First-principles data

When CsRbAg6Te4 [C2/m] (-0.8% uniaxial strain along [001]) is calculated with hybrid DFT (HSE06), the lattice parameter a is 18.09 Å, the lattice parameter b is 6.170 Å, the lattice parameter c is 10.57 Å, the calculated density is 4.785 g/cm^3, the average nearest-neighbour interatomic distance is 2.872 Å and the shortest Ag–X distance (X in the first shell) is 2.667 Å. We ran SevenNet-l3i5 (machine-learned potential) on tetragonal ordered Hf₀.₅Ti₀.₅O₂ [P4̄m2, tetragonal] and found that its E_form is -3.2 eV atom⁻¹. Measurements on HfTiO4 (orthorhombic alpha-PbO2 type, disordered, Pbcn) find a formation enthalpy of -2034 kJ/mol, or -3.513 eV/atom (powder, 298 K, oxide-melt solution calorimetry with tabulated oxide enthalpies). When rhombohedral ScGe₃O₆H₃ [R3m, rhombohedral] is calculated with DFT-PBEsol, the CBM effective mass is 0.81 m_e. When In2Ge3S3Te3 [R3m] is calculated with r²SCAN+rVV10, the cell volume per atom is 25 A^3/atom. We ran DFT-PBEsol on tetragonal intermetallic TiV₅Cr₂ [I4/mmm, tetragonal] and found that its average DOS within approximately ±0.2 eV of the Fermi level is 1.540 states/eV per atom, its polycrystalline shear modulus in the Voigt-Reuss-Hill approximation is 37.32 GPa, its Hill Young's modulus E_H is 105.4 GPa, its C11 is 300.3 GPa, its C12 is 151.2 GPa and its C13 is 149.0 GPa. When tetragonal intermetallic Ti₅RuFe₄ [P4/mmm, tetragonal] is calculated with DFT-PBEsol, the average DOS within approximately ±0.2 eV of the Fermi level is 0.337 states/eV per atom. When hexagonal Lu₂AsTe [P6₃/mmc, hexagonal] is calculated with DFT (r2SCAN), the lattice parameter a is 4.090 Å, the lattice parameter c is 13.82 Å, the calculated density is 9.163 g/cm^3 and the average nearest-neighbour interatomic distance is 2.861 Å. When orthorhombic cesium nickel oxide (CsNiO₂) [Cmcm, orthorhombic] (magnetic ordering: ferromagnetic) is calculated with MS1, the cell volume per atom is 22 A^3/atom. When rhombohedral cadmium tin oxide (CdSnO₃) [R3̄c, rhombohedral] (-2% isotropic strain within the (0001) plane) is calculated with DD-r²SCANH, the calculated E_g (direct) is 3.362 eV and the median energy of optical excitations is 11.19 eV. Measurements on unstrained CdSnO3 (Pnma) find a band gap of 3.0 eV (powder). When trigonal Mo₂ReS₃Se₃ [P3m1, trigonal] is calculated with DFT (LDA), the calculated E_g is 0.0 eV. We ran DFT-PBEsol on rhombohedral ordered Ti₀.₅Hf₀.₅N [R3̄m, rhombohedral] (pressure: 2 GPa) and found that its cell volume per atom is 10 A^3/atom. We ran PET-OMAD-S (machine-learned potential) on double perovskite NbYBa₂O₆ (+2.4% isotropic strain within the (001) plane) and found that its lowest optical-branch frequency at the BZ center (negative for an imaginary mode) is -90.54 cm⁻¹. When tetragonal CrCs₂ClBr₅ [I4mm, tetragonal] (+2.4% isotropic strain within the (001) plane) is calculated with DFT (r2SCAN), the lattice parameter a is 7.399 Å, the lattice parameter c is 11.11 Å, the calculated density is 4.109 g/cm^3, the average nearest-neighbour interatomic distance is 2.732 Å, the shortest Cr–X distance (X in the first shell) is 2.320 Å and the d_max from Cr to its first coordination shell is 2.534 Å. When rhombohedral magnesium tin nitride (MgSnN₂) [R3̄m, rhombohedral] is calculated with DFT (r2SCAN) (remark: doubtful), the E_form is -0.4 eV atom⁻¹. When trigonal cesium manganese fluoride (Cs₂MnF₆) [P3̄m1, trigonal] (-1% isotropic strain within the (0001) plane) is calculated with DFT-PBEsol, the cell volume per atom is 17 A^3/atom. We ran hybrid DFT (HSE06) on trigonal Hf₄Si₂CN [P3̄m1, trigonal] and found that its cell volume per atom is 15 A^3/atom. When BeHgCdS3 [Imm2] is calculated with PBEsol+D3, the calculated E_g is 0.9 eV. When orthorhombic intermetallic MoNiAg₂Al₆ [Amm2, orthorhombic] (pressure: 6 GPa) is calculated with HISS, the calculated E_g is 0.0 eV. We ran SevenNet-0 (machine-learned potential) on rhombohedral thallium aluminum fluoride (TlAlF₆) [R3̄, rhombohedral] (remark: without LO-TO splitting) and found that its maximum zone-center phonon frequency (no LO-TO splitting) is 601 cm⁻¹. When monoclinic intermetallic NiAgCu₂ [P2/m, monoclinic] (+1% isotropic strain within the (100) plane) is calculated with SOGGA, the cell volume per atom is 12 A^3/atom. We ran DFT (LDA) on CrB-type ScSi (+2% isotropic strain within the (100) plane) and found that its average DOS within approximately ±0.2 eV of the Fermi level is 0.593 states/eV per atom and its mean Fermi velocity ⟨v_F⟩ is 3.883 10⁵ m/s. When 4H(b)-TaSe₂ (+2.4% isotropic strain within the (101̄0) plane) is calculated with DFT-PBEsol, the average DOS within approximately ±0.4 eV of the Fermi level is 0.560 states/eV per atom. We ran DFT-PBEsol on tetragonal intermetallic Sc₂ZrPd [P4/mmm, tetragonal] (-0.5% isotropic strain within the (001) plane) and found that its mean Fermi velocity ⟨v_F⟩ is 3.005 10⁵ m/s, its energy difference ΔE with respect to the unstrained lattice is 0.357 meV per atom and its average in-plane stress (tensile positive) is -0.689 GPa. We ran mBEEF on Zr3Ta5Si8 [Pm] and found that its average DOS within approximately ±0.4 eV of the Fermi level is 0.460 states/eV per atom.